compound & symmetry & theory & volume [Å³/atom] & measured \\
\hline
In$_2$BiAs & P-4m2 & r²SCAN+rVV10 & 32.7 & - \\
SrBe(OH)$_4$ & I4$_1$/acd & DFT (r2SCAN) & 9.6 & volume 9.79 Å³/atom (293 K, diffraction) \\
Ta$_2$Rh$_2$GaSb & I-42d & DFT (r2SCAN) & 18.5 & - \\
Zn$_2$Ga$_2$Al$_3$ & C2/m & DFT (r2SCAN) & 15.9 & - \\